First-principles data

According to DFT (PBEsol), a freestanding sheet of BiSb3Se2S4 has a mean NN distance of 2.682 Å, a separation of the outermost nuclei along the surface normal of 6.712 Å, a lattice parameter a of 3.933 Å, a unit-cell edge length b of 6.852 Å and an average distance between S and its 3 nearest neighbours of 2.681 Å.
At the GFN1-xTB (tight binding) level, Ge5C3 (P-43m) shows a bulk modulus B_0 of 121 GPa.
According to HSE06@PBE, a freestanding sheet of Ga2SeS (P3m1, #156) (2 layers) has a theoretical band gap E_g of 2.58 eV.
According to PBE+D3(BJ), a sheet of Hf3ZrS4Se4 (P3m1) (2 layers) has a mean NN distance of 2.588 Å, a separation of the outermost nuclei along the surface normal of 8.980 Å and an average layer spacing d_avg of 5.937 Å.
According to PET-OMat-S (machine-learned potential), a neutral zinc antisite on the magnesium site in MgZnF4 (magnesium zinc fluoride) (Cmmm, #65) (24-atom cell, from the pure elements) has a formation energy of 3.68 eV.
According to DFT (r2SCAN), a neutral silicon antisite on the phosphorus site (site 3 of 3) in a sheet of silicon phosphide (SiP) (36-atom cell) (remark: doubtful) has an ionization energy of 5.71 eV.
At the MACE-MPA-0 (machine-learned potential) level, the Al2NP (11-20) surface (R3m, #160) (5.2 Å film) shows a γ_surf of 0.83 J/m2.
At the MACE-MPA-0 (machine-learned potential) level, intermetallic NbCo2Al (P4/mmm, #123) (remark: without LO-TO splitting) shows a highest-frequency Γ mode without LO–TO splitting of 318 cm-1.
According to DFT (r2SCAN), the (100) facet of SrCaTi2O6 (strontium calcium titanium oxide) (I-42m, #121) (5.5 Å film) has an ionization energy of 5.80 eV.
According to DFT (PBE), Sn2GeSi (Cm, #8) has a cell volume per atom of 29.0 A^3/atom.
At the DFT-LDA level, the (110) facet of NbMoCr2N2 (niobium molybdenum chromium nitride) (P4mm, #99) (4.2 Å film) (remark: doubtful) shows a DOS near E_F (about ±0.2 eV) of 1.002 states/eV per atom.
According to DFT (PBE), Al substituting for Zn in ZnTe (F-43m) (1 in 16) has a lattice parameter a of 6.208 Å, an average bond length at the dopant site (4 nearest neighbors) of 2.705 Å and an atomic volume change ΔΩ/Ω_0 of 1.434 %.
According to DFT (PBEsol), AlIn2GaO6 (aluminum indium gallium oxide) (R3, #146) has a low-frequency dielectric constant of 13.9.
According to MACE-MPA-0 (machine-learned potential), Li2BiNbO6 (lithium bismuth niobium oxide) (R3, #146) has a formation energy per atom of -1.98 eV/atom.
At the DFT (PBEsol) level, the intermetallic W2Mo (001) surface (Fmmm, #69) (6.7 Å film) shows a γ_surf of 3.62 J/m2.
According to HSE03, Sc4In2AlGaN8 (Fmm2, #42) has a theoretical band gap E_g of 2.36 eV.
According to SevenNet-l3i5 (machine-learned potential), PtTe2 (P-3m1) has a formation energy per atom of -0.43 eV/atom. Measurements on it find a formation enthalpy of -81 kJ/mol, or -0.28 eV/atom (powder, 298.15 K, calorimetry).
According to DFT (r2SCAN), a tin substitutional on silicon (site 1 of 2) in GeSi3O8 (C2, #5) (1 in 6) has a theoretical max. energy gap near E_F of 4.664 eV and a theoretical E_gap (HOMO-LUMO) of 4.664 eV.
At the optB88-vdW level, neutral nitrogen in an interstitial position in niobium disulfide (NbS2) (P63/mmc, #194) (24-atom cell) (remark: doubtful) shows a DOS near E_F (about ±0.4 eV) of 0.469 states/eV per atom.
According to DFT-LDA, W4S4Se3Te (Pm, #6) (remark: doubtful: it includes the strain energy of another functional's geometry) has a formation energy per atom of -0.75 eV/atom.
According to r2SCAN+D3(BJ), a freestanding sheet of W2MoS5Se (Cm, #8) (2 layers) has a mean NN distance of 2.414 Å, a separation of the outermost nuclei along the surface normal of 9.571 Å and an average layer spacing d_avg of 6.279 Å.
At the DFT-LDA level, β-Al2TiO5 (Cmcm) shows a formation energy per atom of -3.37 eV/atom. In the lab, it shows a formation enthalpy of -629.9 kcal/mol (298 K).
At the DFT (r2SCAN) level, Sb substituting for S (site 6 of 6) in MgZn7S6Se2 (P3m1) (5.56% Sb) (remark: doubtful: the moment doesn't fit the electron count, so bands are partly filled on this k-mesh) shows a total magnetic moment per cell of 0.757 Bohr magnetons and a maximum site-projected spin moment of 0.191 Bohr magnetons.
At the DFT (PBEsol) level, CsNdTe2 (cesium neodymium telluride) (R-3m, #166) (remark: not the ground state) shows a magnetic moment of 0.75 μB per atom.